At the GGA-PBEsol level, Pb$_2$SnSeTe$_2$ [Cm] (biaxially strained by -1.5% in the (100) plane) shows a calculated band gap of 0.00 eV.

In experiments on AgZn (phase not stated), the band gap is 0 eV (metallic, no gap). At the r²SCAN level, AgZn [R-3m] shows a calculated band gap of 0.00 eV.

In experiments on Ag (Fm-3m), the band gap is 0 eV (a metal, no gap). At the PBE+D3 level, Ag shows a calculated band gap of 0.00 eV.

According to r²SCAN, TaTi$_2$SnSe$_8$ [P2/m] (at 2 GPa) has a calculated band gap of 0.00 eV.

According to LAK, BaFe$_2$PAs [I4mm] (+1.2% [110] uniaxial strain) has a calculated band gap of 0.00 eV.

At the HSE06@PBE level, AlNbO$_4$ [P$\bar{4}$m2] (at 6 GPa) shows a calculated band gap of 4.31 eV.

Experiment gives TiO2 (TiO2(B)) a band gap of 3.0 eV (n-type). According to r²SCANh, TiO$_2$ [P6$_2$22] has a calculated band gap of 4.79 eV.

At the SCAN level, LiAgP$_2$Se$_6$ [C2] shows a calculated band gap of 0.87 eV.

According to HSE06@PBE, Hf2ZrSi3N8 [P1] has a calculated band gap of 4.00 eV.

As measured, Al2O3 (R-3c) has a band gap of 9.0 eV. According to B3LYP, Al2O3 [R-3] has a calculated band gap of 8.11 eV.

According to PBE0, WMo3Se2Te6 [Imm2] (+1.5% shear strain between [001] and [100]) (remark: doubtful: the k-points may have missed a band edge, or a crossing of bands) has a calculated band gap of 1.70 eV.

In the lab, unstrained Nb2O5 (phase not stated) shows a band gap of 3.4 eV (approximate). At the HSE06@PBE level, Nb$_2$O$_5$ [Cmmm] (+2% [001] uniaxial strain) shows a calculated band gap of 3.35 eV.

At the GGA-PBE level, NbW2MoS8 [Pmm2] (+3% biaxial strain in the (010) plane) shows a calculated band gap of 0.00 eV.

At the HSE level, Pb$_2$MnHgO$_4$ [P4/mmm] (at 2.5 GPa) shows a calculated band gap of 1.00 eV.

According to GGA-PBEsol, SnSeO$_4$ [Pnma] (using the SnSO$_4$ cell parameters) has a calculated band gap of 2.61 eV.

At the GGA-PBE level, Cu2ZnSnS4 [I-4] (+3% shear strain between [001] and [110]) shows a calculated band gap of 0.18 eV.

At the r²SCAN+rVV10 level, ordered MoSe$_{0.25}$Te$_{1.75}$ [Pm] shows a calculated band gap of 0.00 eV.

At the GGA-PBEsol level, TaWSSe$_3$ [P3m1] shows a calculated band gap of 0.00 eV.

At the PBE+D3(BJ) level, gamma-Li$_2$BeSiO$_4$ (biaxially strained by -1.5% in the (001) plane) shows a calculated band gap of 5.96 eV.

According to GGA-PBEsol, BiAlO$_3$ [P6$_3$/mmc] (using the YAlO$_3$ cell parameters) has a calculated band gap of 1.17 eV.

As measured, CaTiO3 (Pnma) has a band gap of 3.5 eV (powder). According to GW (G0W0@PBE), CaTiO$_3$ [P4mm] has a calculated band gap of 3.99 eV.

At the HSE level, ordered Ga$_{0.5}$Al$_{0.5}$N [P3m1] (P3m1 configuration, 33% heteroatomic pairs) shows a calculated band gap of 3.91 eV.

At the LDA level, Y$_2$InN$_3$ [P$\bar{3}$m1] (+2% [0001] uniaxial strain) shows a calculated band gap of 0.47 eV.

According to GGA-PBEsol, TiMoGeSi$_3$ [C2] (-2.25% (001) biaxial strain, out-of-plane dimension fixed) has a calculated band gap of 0.00 eV.